First-principles data

According to G₀W₀@HSE06 with spin-orbit coupling, the magnesium iron oxide MgFe₂O₄ [Imma] (based on the r²SCAN + U crystal structure) has a computed Eg of 3.63 eV.
At the r²SCAN+D3 level, La₂O₆S [C2/c] shows a heat of formation of -3.00 eV per atom.
According to r²SCAN, CaC2-type KO₂ has an O spin magnetic moment ms of 0.34 Bohr magnetons.
At the optB86b-vdW level, the cesium osmium oxide CsOs₂O₆ [Fd3̄m] shows an atomic volume of 14.7 A^3/atom.
According to B3LYP, CsCl-type CsBr (based on the r²SCAN-rVV10 crystal structure) has a computed direct band gap of 6.15 eV. As measured, it has a band gap of 7.3 eV (CsCl type, mostly low-temperature values).
According to GGA-PBEsol, C14 Os₂Y [P6₃/mmc] has a net magnetic moment μ of 0.00 μ_B/atom.
According to HSE06+D3, B2 RuHf has a net magnetic moment μ of 0.00 μ_B/atom.
At the BEEF-vdW level, Ruddlesden–Popper Ti₂Sr₃O₇ [I4/mmm] shows a heat of formation of -3.15 eV per atom.
At the r²SCAN+D3 level, the magnesium oxide MgO [Fm3̄m] shows a longitudinal wave velocity vl of 9.93 km/s, a transverse sound velocity of 6.21 km/s and a ΘD of 972 K. Measurements on MgO (Fm-3m) find a longitudinal speed of sound of 9.71 km/s (rock salt, polycrystal), a transverse speed of sound of 5.964 km/s (periclase, polycrystal, 307.6 K) and a Debye temperature of 942 K (298 K, from elastic constants, sound velocities).
According to optB86b-vdW, C54 TiSi₂ [Fddd] has a bulk elastic modulus of 144 GPa. When it is measured, the bulk modulus is 148.9 GPa (single crystal, Hill average of Nakamura's measured elastic constants).
According to HSE06+D3, MgCs₂Ge₃Se₈ [P2₁2₁2₁] has a cell parameter a of 7.584 Å, a unit-cell edge length b of 12.300 Å and a length of lattice vector c of 17.584 Å. When it is measured, a = 7.663, b = 12.724, c = 17.772 Å (293 K, diffraction, on the paper's own axes).
According to PBE0, roquesite (InCuS₂) has a cell parameter a of 5.544 Å and a length of lattice vector c of 11.192 Å. When InCuS2 (I-42d) is measured, a = 5.528, c = 11.08 Å (chalcopyrite, 298 K).